Computed values

We ran MACE-MPA-0 (machine-learned potential) on CdHg2Se4Sn (Pmmm) (-3% biaxial strain in the (001) plane) and found that its average volume per atom is 24 Å3/atom.

When MgSc2Si2 (P4mm) is calculated with PET-OMAD-S+D3(BJ) (machine-learned potential) (remark: without LO-TO splitting), the maximum zone-center phonon frequency (no LO-TO splitting) is 501 cm-1.

We ran PBE on In6P5As (C222) (-2.4% biaxial strain in the (001) plane, other dimensions held) and found that its strain energy per atom is 13.30 meV per atom and its avg. in-plane stress (+ = tension) is -3.463 GPa.

When MoO9W2 (Cmmm) (+3.6% biaxial strain in the (001) plane, other dimensions held) is calculated with PET-OMat-S (machine-learned potential), the strain energy per atom is 50.05 meV per atom and the avg. in-plane stress (+ = tension) is 13.33 GPa.

We ran LDA on simple cubic Ge (Pm-3m) and found that its calculated VBM–CBM gap is 0.0 eV.

We ran PBE+U on CaFeLa2O6 (R-3) (-0.5% uniaxial strain along [0001]) and found that its magnetization M is 0.4 Bohr magnetons per atom.

We ran PW91 on Ba2O6RuSn (P4/mmm) (+2% uniaxial strain along [100], other dimensions held) and found that its calculated VBM–CBM gap is 0.0 eV.

We ran r2SCAN+rVV10 on ordered W0.5Mo0.5Te1.25S0.25Se0.5 (Cm) (+2.4% biaxial strain in the (100) plane, other dimensions held) and found that its electron effective mass is 0.75 m₀.

We ran EAM (force field) on Ta4W3 (R3m) (remark: doubtful: it relaxed to a cell whose proportions differ from the given one's by over 8%) and found that its average volume per atom is 18 Å3/atom.

When CsLuSeTe (Pmm2) is calculated with PBE (remark: doubtful), the harmonic mean of the directional hole effective masses is 0.931 m₀.

When MgPbSeTe (P3m1) is calculated with PET-OMat-S (machine-learned potential), the elastic constant C44 is 1.45 GPa, the isotropic Poisson ratio (VRH) is 0.462, the longitudinal wave velocity of the polycrystalline aggregate is 2.692 km/s, the polycrystalline transverse sound velocity is 0.716 km/s and the Debye temperature from elastic constants is 72.68 K.

When GeTiO3 (R-3) (-3% biaxial strain in the (0001) plane) is calculated with PBEsol, the harmonic mean of the directional hole effective masses is 0.550 m₀.

When FeNNa (P6_3mc) (-0.5% biaxial strain in the (10-10) plane) is calculated with PET-OMat-S+D3(BJ) (machine-learned potential) (remark: without LO-TO splitting), the maximum zone-center phonon frequency (no LO-TO splitting) is 638 cm-1.

When B2 AuCs (at 2 GPa) is calculated with PBEsol, the electron effective mass is 0.18 m₀.

We ran PET-OMat-S (machine-learned potential) on Ru3Sn2 (R-3m) and found that its formation enthalpy is 0.1 eV atom⁻¹.

Measurements on unstrained AlH3 (Pnnm) find a volume of 9.52 Å³/atom (293 K, diffraction). We ran PBE on AlH3 (R-3c) (-1.6% biaxial strain in the (0001) plane) (remark: doubtful) and found that its average volume per atom is 8 Å3/atom.

We ran revPBE+D3(BJ) on Al4Se3S (P3m1) (-1.5% biaxial strain in the (0001) plane) and found that its calculated minimum direct band gap is 2.377 eV.

Measurements on CoS2 (Pa-3) at ambient pressure find a volume of 14.16 Å³/atom (295 K, diffraction). When CoS2 (Pa-3) (at 1.5 GPa) is calculated with PBEsol, the average volume per atom is 13 Å3/atom.

When B2 AlFe (+1% uniaxial strain along [001]) is calculated with MACE-MPA-0 (machine-learned potential), the minimum optical phonon frequency ω_min at the Γ point (imaginary modes negative) is 290.6 cm-1.

When Pt4Pd3NiSi8 (Pm) (+3% biaxial strain in the (001) plane) is calculated with MACE-MPA-0 (machine-learned potential), the strain energy per atom is 20.27 meV per atom and the avg. in-plane stress (+ = tension) is 7.022 GPa.

When unstrained F2Ni (rutile, P42/mnm) is measured, the ordered moment is 2 μB (for Ni). We ran PBE on rutile F2Ni (P4_2/mnm) (+0.8% biaxial strain in the (001) plane) and found that its harmonic mean of the directional hole effective masses is 5.802 m₀ and its maximum local spin moment is 1.641 μB.

Experiment gives BN (P-6m2) an optical gap of 6.04 eV (deep-UV cryogenic micro-photoluminescence of the exciton). When BN (P-6m2) is calculated with GW (G0W0 from PBE), the calculated VBM–CBM gap is 5.8 eV.

When MoN2Ta (P3m1) is calculated with optB88-vdW, the average volume per atom is 13 Å3/atom.

When Bi4CaCdMn2 (Pmm2) is calculated with LDA, the mean density of states in a window of roughly ±0.2 eV centred on EF is 0.616 states/eV per atom, the spin polarization P close to the Fermi level is 2.88 % and the maximum local spin moment is 3.340 μB.

When ordered W0.25Mo0.75STe (Pm) is calculated with PBE+D3(BJ), the average volume per atom is 21 Å3/atom.

We ran PBEsol on Bi2Mg2Sr (P-3m1) (+2.4% uniaxial strain along [11-20], other dimensions held) and found that its mean distance to the closest neighbouring atom is 3.035 angstrom, its shortest Bi–neighbor distance in the first coordination shell is 2.942 angstrom and its distance from bismuth to the furthest atom in its first coordination sphere is 2.969 angstrom.

In the lab, GaInO3 (β-Ga2O3 type, C2/m) shows a band gap of 3.3 eV (approximate). We ran HSE06@PBE on GaInO3 (R32) and found that its calculated VBM–CBM gap is 3.2 eV.

We ran Stillinger-Weber (force field) on a sheet of MoSSe (remark: without LO-TO splitting) and found that its maximum zone-center phonon frequency (no LO-TO splitting) is 480 cm-1.

When AlIn2N3 (P-3m1) (-2.4% uniaxial strain along [11-20]) is calculated with PBEsol, the average transverse strain is 0.688 %.

When BaSi2 (P6/mmm) (+0.5% uniaxial strain along [1-100]) is calculated with PBEsol, the mean density of states in a window of roughly ±0.2 eV centred on EF is 0.570 states/eV per atom, the strain energy per atom is 0.085 meV per atom and the uniaxial normal stress (compression negative) is 0.130 GPa.

We ran LDA on C7GePb2Si6 (P3m1) (-3.6% biaxial strain in the (0001) plane) and found that its average volume per atom is 12 Å3/atom.

When ordered Mg0.5Zn0.5Ga0.5Al1.5O4 (R3m) is calculated with PBEsol, the electron effective mass is 0.33 m₀.